Calculated properties

Q: What does SevenNet-l3i5 (machine-learned potential) give for orthorhombic TaSr2RbO5 (space group Immm, no. 71)?
A: The volume is 16.6 Å³ per atom.

Q: What does PBEsol give for triclinic SnAlAgTe3S (space group P1, no. 1) (remark: doubtful)?
A: The mean electronic relative permittivity is 11.39 and the long-wavelength refractive index (mean over directions) is 3.375.

Task: estimate the GW (G₀W₀@PBEsol) result for FeGa (space group Pm-3m).
Answer: spin polarisation near the Fermi level -77.39 %

Q: What does HSE06 give for CdZn4Se5 (space group R3m) (on the lattice of CdZn4S5)?
A: The theoretical band gap is 2.41 eV.
Measurements on Cd0.2Zn0.8Se (alloy, zincblende, F-43m) find a band gap of 2.37 eV (film, 300 K, spectroscopic ellipsometry).

Q: What does PBEsol give for Mo2SnPbO8 (space group P21)?
A: The formation energy is -1.81 eV per atom.

Task: estimate the LDA result for cubic palladium ditelluride (PdTe2) (space group Pa-3, no. 205).
Answer: volume 23.0 Å³ per atom
As measured, PdTe2 (P-3m1) has a volume of 23.90 Å³/atom (113 K, diffraction).

Q: What does MS2 give for full-Heusler TaFe2Al (space group Fm-3m) (+2.4% biaxial strain in the (110) plane)?
A: The volume is 13.1 Å³ per atom.

Q: What does PET-OMAD-S+D3(BJ) (machine-learned potential) give for rhombohedral Mg2SSe (space group R-3m, no. 166) (-1% (0001) biaxial strain) (remark: without LO-TO splitting)?
A: The highest zone-center phonon frequency is 357 cm⁻¹.

Task: estimate the r²SCAN+SOC result for hexagonal InV4C2Sb (space group P-6m2, no. 187).
Answer: volume 13.5 Å³ per atom

Q: What does HSE06 give for rhombohedral PtW4 (space group R-3m, no. 166)?
A: The theoretical band gap is 0.00 eV.

Task: estimate the HSE06 result for trigonal AlRu2Si2 (space group P-3m1, no. 164).
Answer: theoretical band gap 0.00 eV

Task: estimate the HSE06 result for orthorhombic V2WC3 (space group Amm2, no. 38).
Answer: density of states within about 0.2 eV of the Fermi level 0.248 states/eV per atom, spin polarisation near the Fermi level -18.82 % and largest spin moment on one atom 0.746 μB

Task: estimate the r2SCAN result for tetragonal Ta2ZrHfGe2 (space group I4mm, no. 107) (uniaxially strained by +1% along [110]).
Answer: lowest optical phonon at the zone centre (negative if imaginary) 98.61 cm⁻¹

Task: estimate the r2SCAN result for rhombohedral InYAgNaI6 (space group R3, no. 146).
Answer: volume 39.9 Å³ per atom

Q: What does LDA give for monoclinic Pb4Se2TeS (space group Cm, no. 8)?
A: The volume is 27.6 Å³ per atom.

Q: What does PBEsol0 give for rhombohedral CrRbS2 (space group R3m, no. 160) (+1% (10-10) biaxial strain) (remark: doubtful: the step to a band edge, which was taken from another method's bands, may not hold here)?
A: The theoretical band gap is 3.04 eV.

Task: estimate the r2SCAN result for TiZn2Si (space group P4/mmm) (-2% biaxial strain in the (001) plane).
Answer: lattice constant a 3.683 Å, lattice constant c 4.020 Å, density 6.296 g/cm³, mean distance to the nearest neighbour 2.604 Å, shortest distance from Si to its first shell of neighbours 2.604 Å and longest distance from Si to its first shell of neighbours 2.726 Å

Task: estimate the MACE-MPA-0+D3(BJ) (machine-learned potential) result for β-mercuric iodide (pressure: 1 GPa).
Answer: volume 34.8 Å³ per atom
In the lab, HgI2 (Cmc21) at ambient pressure shows a volume of 40.75 Å³/atom (diffraction).

Task: estimate the r2SCAN result for rhombohedral InScLa2O6 (space group R-3, no. 148) (at the lattice parameters of La2AlInO6) (remark: without LO-TO splitting).
Answer: highest zone-center phonon frequency 783 cm⁻¹

Task: estimate the optPBE-vdW result for hexagonal titanium orthosilicate (TiSiO4) (space group P63mc, no. 186).
Answer: volume 21.0 Å³ per atom

Q: What does HSE06 give for monoclinic AlGaB2AsP3 (space group Pm, no. 6)?
A: The formation energy is -0.24 eV per atom.

Task: estimate the EV93 result for monoclinic Ga2Ag2S3Te (space group C2, no. 5).
Answer: mean electron effective mass 0.18 electron masses

Task: estimate the PET-OMAD-S+D3(BJ) (machine-learned potential) result for trigonal Ga6Se5S (space group P3m1, no. 156).
Answer: shear modulus (Hill average) 23.56 GPa, Young's modulus (Hill average) 58.93 GPa, elastic constant C11 100.6 GPa, elastic constant C12 30.02 GPa, elastic constant C13 15.09 GPa and elastic constant C33 54.02 GPa

Task: estimate the r2SCAN result for tetragonal SnGa2MgN4 (space group I-42m, no. 121) (remark: doubtful: two programs disagree under PBEsol).
Answer: formation energy -0.53 eV per atom

Q: What does PET-OMAD-S (machine-learned potential) give for tetragonal Zn3SrS4 (space group P4/mmm, no. 123)?
A: The volume is 19.0 Å³ per atom.

Task: estimate the r2SCAN result for rhombohedral barium hexafluoronickelate(IV) (BaNiF6) (space group R-3m, no. 166).
Answer: lattice constant a 7.320 Å, lattice constant c 6.965 Å, density 4.778 g/cm³ and mean distance to the nearest neighbour 1.904 Å

Q: What does HSE06 give for monoclinic Si2S3O (space group C2, no. 5) (+3% biaxial strain parallel to (010), zero out-of-plane strain)?
A: The theoretical smallest direct gap is 4.478 eV, the energy relative to the unstrained cell is 10.41 meV/atom and the mean in-plane stress, positive in tension is 2.525 GPa.

Task: estimate the PBEsol result for L12 Co3Cr (space group Pm-3m, no. 221).
Answer: lowest optical phonon at the zone centre (negative if imaginary) 191.7 cm⁻¹

Q: What does r²SCAN+D3(BJ) give for Zr3S2SeTe3 (space group Cm) (at 6 GPa)?
A: The density of states within about 0.2 eV of the Fermi level is 0.427 states/eV per atom.

Task: estimate the WC result for NbRhPb (space group F-43m).
Answer: hole mass (harmonic mean over directions) 0.429 m_e

Task: estimate the r2SCAN result for trigonal Sc2N (space group P-3m1, no. 164).
Answer: density 3.551 g/cm³, mean distance to the nearest neighbour 2.226 Å, lattice constant a 3.226 Å, lattice constant c 5.392 Å and mean distance from the Sc site to its 3 nearest neighbours 2.226 Å

Task: estimate the PET-MAD-S 1.6 (machine-learned potential) result for monoclinic KBrF2 (space group C2/m, no. 12).
Answer: volume 24.1 Å³ per atom